PET-OMat-S (machine-learned potential) predicts that ZrTiN2 (C2/m, #12) has a volume per atom of 11 A^3/atom. EAM (force field) gives CoCu (R-3m, #166) a volume per atom of 11 A^3/atom. PBEsol predicts that PbSi3C4 (P-43m, #215) has a volume per atom of 12 A^3/atom. PBEsol gives PtAu (P4/mmm, #123) a volume per atom of 16 A^3/atom. PBE predicts that Ti3SnO8 (C222, #21) has a volume per atom of 12 A^3/atom. PBEsol gives Li3AgH4F8 (R-3m, #166) a volume per atom of 10 A^3/atom. LDA predicts that W2MoSi6 (C222, #21) has a volume per atom of 13 A^3/atom. PBEsol predicts that Cd2Zn2SeS3 (Fmm2) has a volume per atom of 23 A^3/atom. SevenNet-0 (machine-learned potential) predicts that GeSnO4 (C2, #5) has a volume per atom of 19 A^3/atom. PBE gives HfWO5 (Pmma) a volume per atom of 13 A^3/atom. MACE-MPA-0 (machine-learned potential) gives CdAgAsO4 (Cmcm, #63) a volume per atom of 14 A^3/atom. r2SCAN+D4 gives Al4TeSSe2 (P3m1) a volume per atom of 26 A^3/atom. PET-OMAD-S (machine-learned potential) predicts that Ga2PN (P-4m2) has a volume per atom of 15 A^3/atom. PBE gives NaKCl2 (P4/mmm) a volume per atom of 28 A^3/atom. As measured, GaP (F-43m) has a volume of 20.24 Å³/atom (diffraction). PBEsol+D3(BJ) predicts that cubic GaP has a volume per atom of 20 A^3/atom. When Fe3Sn (P63/mmc) is measured, the volume is 13.98 Å³/atom (diffraction). PBEsol gives Fe3Sn (P6_3/mmc, #194) a volume per atom of 13 A^3/atom. Measurements on HgS (F-43m) find a volume of 25.05 Å³/atom (diffraction). PET-OMat-S (machine-learned potential) predicts that β-HgS has a volume per atom of 27 A^3/atom. Stillinger-Weber (force field) gives Cd4S2TeSe (I-42m, #121) a volume per atom of 28 A^3/atom. PBE gives Co2NiFe (P4/mmm) a volume per atom of 11 A^3/atom. Experimentally, SrTiO3 (Pm-3m) has a volume of 11.91 Å³/atom (diffraction). PBEsol gives SrTiO3 (P4/mbm, #127) a volume per atom of 12 A^3/atom. PET-OMAD-S (machine-learned potential) predicts that ZnInGaTe4 (I-4, #82) has a volume per atom of 31 A^3/atom. PBE gives CsSnBr3 (R-3m, #166) a volume per atom of 41 A^3/atom. PBEsol gives ScPb2BiO6 (Amm2, #38) a volume per atom of 15 A^3/atom. PW91 predicts that Na5Cl3I2 (C2/m, #12) has a volume per atom of 28 A^3/atom. PBEsol gives zincblende AlP (F-43m, #216) a volume per atom of 20 A^3/atom. MACE-MPA-0 (machine-learned potential) gives Co6Pd (C2/m, #12) a volume per atom of 12 A^3/atom. PET-OMat-S (machine-learned potential) gives CsRbZn2Br6 (P-6m2) a volume per atom of 33 A^3/atom. SevenNet-0 (machine-learned potential) predicts that BaSrZr2O6 (Fm-3m, #225) has a volume per atom of 15 A^3/atom. PET-MAD-S 1.6 (machine-learned potential) gives In8SeS7 (Cm, #8) a volume per atom of 25 A^3/atom. PET-OMat-S (machine-learned potential) gives CuAg7Cd4 (P-3m1, #164) a volume per atom of 19 A^3/atom. PBEsol gives PtCu2 (P2_1/m, #11) a volume per atom of 13 A^3/atom. Measurements on Sr2GaTaO6 (I4/m) find a volume of 12.27 Å³/atom (298 K, diffraction). PBEsol gives Sr2GaTaO6 (I4/m) a volume per atom of 12 A^3/atom.